Computed values

Formula, Space group, Case, Theory, Volume [Å³/atom], measured
cubic perovskite cesium magnesium fluoride, -, +2.4% (001) biaxial strain, PET-MAD-S 1.6 (machine-learned potential), 15, -
rhombohedral Al4Ni3Pt, R3, -, MACE-MPA-0 (machine-learned potential), 13, -
tetragonal SnZnPt6, P4/mmm, "ε_[001] = -1.2%, uniaxial", PBE, 16, -
tetragonal Mn2Au2AsSb, P4mm, -, PET-OMat-S (machine-learned potential), 19, -
cubic AlMn3Ge, Pm-3m, pressure: 10 GPa, PBE, 16, -
tetragonal Ti2SrPbO6, P4mm, "ε_[110] = +3%, uniaxial", PBE, 13, -
stannite HgCu2GeS4, I-42m, -, PBEsol, 20, volume = 19.84 Å³/atom (diffraction)
hexagonal Mo3W2NbS6Se6, P-62m, -, GFN1-xTB (tight binding), 18, -
monoclinic Ti2SiGe, C2/m, -2.4% (010) biaxial strain, PBE, 15, -
rock-salt lead telluride, -, -, PBEsol, 33, "volume = 33.61 Å³/atom (298 K, diffraction)"
TaNbCrC3, Imm2, -, PET-OMat-S (machine-learned potential), 11, -
51R-silicon carbide, -, +1.6% (0001) biaxial strain, Tersoff (force field), 11, "unstrained SiC (51-layer polytype, R3m): volume = 10.34 Å³/atom (diffraction)"
Na4CuPdF8, P-1, -, MACE-MPA-0+D3(BJ) (machine-learned potential), 13, -
rhombohedral AlGa3As2Sb2, R3m, +1.5% (0001) biaxial strain, PBE, 28, -
orthorhombic CoRu3, Imm2, -, MACE-MPA-0 (machine-learned potential), 13, -
γ-tungsten trioxide, -, -, PET-OMAD-S (machine-learned potential), 14, volume = 13.24 Å³/atom (diffraction)